First-principles data

LDA (VWN) gives Ti4Zn (I4/mmm) an electronic density of states near the Fermi level (within about 0.4 eV) of 1.296 states/eV per atom.
r2SCAN meta-GGA predicts that ordered Sr0.5Ca1.5Mg3Ga (R3m) has an electronic density of states near the Fermi level (within about 0.4 eV) of 0.580 states/eV per atom.
DFT (PBEsol) gives ordered In0.25Ga0.25Al0.5Sb0.25As0.75 (Cm) an electronic density of states near the Fermi level (within about 0.4 eV) of 0.423 states/eV per atom and a highest Γ-point phonon frequency of the simulation cell of 268.4 cm⁻¹.
DFT-LDA gives Co1 Cu4 (C2/m) an electronic density of states near the Fermi level (within about 0.4 eV) of 0.602 states/eV per atom, a near-E_F spin polarization of -44.05 % and a maximum local spin moment of 1.394 μB.
MN15-L predicts that Ca4GeP (P4/mmm) has an electronic density of states near the Fermi level (within about 0.4 eV) of 0.396 states/eV per atom.
r2SCAN meta-GGA predicts that ScPt2Pd (P4/mmm) has an electronic density of states near the Fermi level (within about 0.4 eV) of 0.671 states/eV per atom and a highest Γ-point phonon frequency of the simulation cell of 229.3 cm⁻¹.
DFT (PBEsol) predicts that PbO2 (C2/m) has an electronic density of states near the Fermi level (within about 0.4 eV) of 0.363 states/eV per atom.
r2SCAN meta-GGA gives ordered Ta1.5Nb0.5Au3 (Amm2) an electronic density of states near the Fermi level (within about 0.4 eV) of 0.626 states/eV per atom, a highest Γ-point phonon frequency of the simulation cell of 191.9 cm⁻¹ and an enthalpy of mixing ΔH_mix from the I4/mmm end members Nb2Au3 and Ta2Au3 of -1.093 meV atom⁻¹.
r2SCAN meta-GGA gives Cd1 Pt2 Y2 (C2/m) an electronic density of states near the Fermi level (within about 0.4 eV) of 0.563 states/eV per atom and a highest Γ-point phonon frequency of the simulation cell of 191.6 cm⁻¹.
HSE06 hybrid DFT predicts that Ga3 Ge4 Pt4 Ti1 (P-43m) has an electronic density of states near the Fermi level (within about 0.4 eV) of 0.292 states/eV per atom.
SG4 gives Al2 Ga1 Mo3 Sb3 (Fmm2) an electronic density of states near the Fermi level (within about 0.4 eV) of 0.200 states/eV per atom and an enthalpy of mixing ΔH_mix from the I4mm end members MoAlSb and MoGaSb of 1.517 meV atom⁻¹.
r2SCAN meta-GGA gives Co1 Mn4 Mo6 Pd1 (I4/mmm) an electronic density of states near the Fermi level (within about 0.4 eV) of 0.812 states/eV per atom.
HLE17 predicts that HfV3S3Se5 (P3m1) (remark: doubtful) has an electronic density of states near the Fermi level (within about 0.4 eV) of 0.500 states/eV per atom, a near-E_F spin polarization of 27.10 % and a maximum local spin moment of 1.925 μB.
r2SCAN meta-GGA predicts that I3 N2 Rb1 Si2 (Pmmn) (remark: doubtful) has an electronic density of states near the Fermi level (within about 0.4 eV) of 0.240 states/eV per atom.
HSE12 gives hcp Ti an electronic density of states near the Fermi level (within about 0.4 eV) of 0.544 states/eV per atom.
r2SCAN meta-GGA gives Au2 Bi2 In1 Sb1 (P-4m2) an electronic density of states near the Fermi level (within about 0.4 eV) of 0.419 states/eV per atom and a highest Γ-point phonon frequency of the simulation cell of 117.5 cm⁻¹.
HSE06 hybrid DFT gives Sr2MnO3 (C2/m) an electronic density of states near the Fermi level (within about 0.4 eV) of 0.088 states/eV per atom, a near-E_F spin polarization of 6.22 % and a maximum local spin moment of 3.307 μB.
HSE12s gives La2Rh3Ni (R-3m) an electronic density of states near the Fermi level (within about 0.4 eV) of 0.472 states/eV per atom.
DFT (PBEsol) gives Cr3 Ir2 Pd1 Zr6 (Cmmm) an electronic density of states near the Fermi level (within about 0.4 eV) of 0.808 states/eV per atom, a near-E_F spin polarization of -30.27 %, a Hill shear modulus of 62.62 GPa, a Hill-averaged Young's modulus of 167.0 GPa, a maximum local spin moment of 0.991 μB and a Voigt-Reuss-Hill Poisson ratio ν_VRH of 0.334.
r2SCAN+D3(BJ)-ATM predicts that Au2 Ca1 In1 (I4/mmm) has an electronic density of states near the Fermi level (within about 0.4 eV) of 0.349 states/eV per atom.
PBEsol+D3(BJ) gives P6 Pb2 Si1 Zn3 (C2) an electronic density of states near the Fermi level (within about 0.4 eV) of 0.085 states/eV per atom.
optB88-vdW predicts that Au1 Nb1 Zn2 (Cmmm) has an electronic density of states near the Fermi level (within about 0.4 eV) of 0.419 states/eV per atom.
vdW-DF-cx predicts that As2 Cu3 O8 (P-1) (remark: not the ground state) has an electronic density of states near the Fermi level (within about 0.4 eV) of 0.346 states/eV per atom, a near-E_F spin polarization of -1.72 % and a maximum local spin moment of 0.500 μB.
r2SCAN+SOC predicts that CaNbB4 (P6/mmm) has an electronic density of states near the Fermi level (within about 0.4 eV) of 0.275 states/eV per atom.
TASK gives Cr1 Cu1 Ni1 S4 (I222) an electronic density of states near the Fermi level (within about 0.4 eV) of 0.559 states/eV per atom.
BEEF-vdW predicts that ordered Ba0.25Sr0.25Ca0.5AuAg (C2/m) has an electronic density of states near the Fermi level (within about 0.4 eV) of 0.352 states/eV per atom.
HISS predicts that Ba2Pt3 (P-3m1) has an electronic density of states near the Fermi level (within about 0.4 eV) of 0.522 states/eV per atom, a Hill shear modulus of 16.39 GPa, a Hill-averaged Young's modulus of 42.33 GPa, a second-order elastic constant C11 of 140.2 GPa, a second-order elastic constant C12 of 39.86 GPa and a second-order elastic constant C13 of 2.89 GPa.
HSE06 hybrid DFT predicts that N2 Ta1 Ti1 (P321) (in the TaMoN2 lattice) has an electronic density of states near the Fermi level (within about 0.4 eV) of 0.264 states/eV per atom.
r2SCAN+rVV10 gives Ag1 As4 Au2 Ba4 Cu1 (Imm2) an electronic density of states near the Fermi level (within about 0.4 eV) of 0.090 states/eV per atom.
HSE06 hybrid DFT predicts that Hf3Al2B4 (R32) has an electronic density of states near the Fermi level (within about 0.4 eV) of 0.113 states/eV per atom.
r2SCAN+rVV10 predicts that Au2 Mn1 (I4/mmm) has an electronic density of states near the Fermi level (within about 0.4 eV) of 0.308 states/eV per atom, a near-E_F spin polarization of -10.99 % and a maximum local spin moment of 4.197 μB. Experimentally, it has an ordered moment of 3.6 μB (powder, for Mn, 0 K, neutron diffraction).
WC gives Ta6Cd3Ag (Amm2) an electronic density of states near the Fermi level (within about 0.4 eV) of 0.554 states/eV per atom.